Simulation summary

| compound | space group | system | theory | transverse speed of sound in a polycrystal [km/s] | elastic Debye temperature [K] | measured |
|---|---|---|---|---|---|---|
| orthorhombic PbAl$_{2}$ZrO$_{6}$ | #38 | - | DFT (PBEsol) | 3.418 | 507.4 | - |
| triclinic Li$_{2}$SnI$_{4}$ | #2 | P$\bar{1}$ atomic arrangement | PET-OMAD-S+D3(BJ) (machine-learned potential) | 1.449 | 155.6 | - |
| AsS2 | Pa-3 | - | rev-vdW-DF2 | 1.892 | 237.1 | - |
| indium gallium aluminum phosphide InGaAl5P7 | R3m | - | DFT (PBEsol) | 3.816 | 458.0 | - |
| orthorhombic La$_{4}$GeAsSe$_{2}$ | #74 | Imma chemical order, 62% hetero-pairs | SevenNet-0 (machine-learned potential) | 1.919 | 207.8 | - |
| orthorhombic Cd$_{6}$SSe$_{2}$Te$_{3}$ | #25 | - | r2SCAN meta-GGA | 1.632 | 173.5 | - |
| Fe9Co2Pd | P4/mmm | - | DFT (PBEsol) | 3.181 | 469.7 | - |
| cristobalite-type PNO | #24 | - | DFT-LDA | 4.400 | 625.6 | - |
| monoclinic Cs$_{3}$PSeS$_{2}$ | #9 | - | PET-MAD-S 1.6 (machine-learned potential) | 1.306 | 131.4 | - |
| rhombohedral Zn$_{2}$SbFe$_{3}$O$_{8}$ | #166 | - | r2SCAN meta-GGA | 3.092 | 461.8 | - |
| rhombohedral FeCu$_{2}$Al$_{4}$ | #160 | R3m chemical order, 75% hetero-pairs | PET-OMat-S (machine-learned potential) | 3.355 | 462.3 | - |
| tetragonal Y$_{2}$Mn$_{3}$OsSi$_{4}$ | #115 | - | DFT (PBEsol) | 3.495 | 464.2 | - |
| Cd3SbBr3 | Pm | - | DFT (PBEsol) | 1.040 | 104.5 | - |
| hexagonal NbC | #194 | - | DFT (PBEsol) | 4.723 | 703.4 | NbC (NaCl type, Fm-3m): Debye temperature 740 K (from elastic constants) |
| orthorhombic Hg$_{2}$MgZnSe$_{4}$ | #39 | - | PET-MAD-S 1.6 (machine-learned potential) | 1.689 | 188.4 | - |
| tetragonal Co$_{2}$VSi$_{2}$ | #139 | with the lattice vectors of Co$_{2}$ZrSi$_{2}$ | r2SCAN meta-GGA | 3.217 | 452.1 | - |
| Fe9Al2Zn | P-3m1 | - | DFT (PBEsol) | 2.709 | 401.1 | - |
| BeMg2Te2Se | Cm | - | r2SCAN meta-GGA | 2.030 | 224.6 | - |
| orthorhombic ZrTiMn$_{2}$Co$_{2}$ | #20 | - | MACE-MPA-0 (machine-learned potential) | 2.584 | 363.4 | - |
| monoclinic SrScAgTe$_{3}$ | #11 | - | r2SCAN meta-GGA | 1.814 | 193.9 | - |
| AgSbTe2 | Amm2 | - | SOGGA | 1.641 | 185.5 | AgSbTe2 (alloy, Fm-3m): transverse speed of sound 1.629 km/s (97% dense, ultrasonic pulse-echo) |
| MgMnF6 | P312 | - | DFT (PBEsol) | 3.305 | 490.2 | - |
| tetragonal NbMoGa$_{6}$ | #123 | - | HSE06 hybrid DFT | 3.354 | 444.8 | - |
| tetragonal In$_{4}$Ga$_{2}$P$_{3}$As$_{3}$ | #115 | - | r2SCAN meta-GGA | 2.695 | 304.8 | - |
| monoclinic Mg$_{2}$HfZrN$_{4}$ | #10 | - | HSE06 hybrid DFT | 4.491 | 659.1 | - |
| orthorhombic ordered Sr$_{0.75}$Ca$_{0.25}$O | #65 | - | r2SCAN meta-GGA | 3.711 | 481.5 | - |
| HfZrTiN3 | P21/m | - | PET-MAD-S 1.6 (machine-learned potential) | 3.938 | 582.5 | - |
| Co4Cu3 | I4/mmm | - | r2SCAN meta-GGA | 2.921 | 435.2 | - |
| tetragonal Y$_{3}$CoAg$_{2}$ | #123 | - | r2SCAN meta-GGA | 2.274 | 268.3 | - |
| rhombohedral ordered Sn$_{0.2}$Si$_{0.8}$C | #160 | - | GFN1-xTB (tight binding) | 5.414 | 789.0 | - |
| orthorhombic MgBe$_{3}$S$_{3}$Se | #25 | - | r2SCAN meta-GGA | 4.038 | 520.1 | - |
| orthorhombic Cu$_{2}$CdSiS$_{2}$Se$_{2}$ | #42 | - | DFT (PBEsol) | 2.341 | 286.8 | - |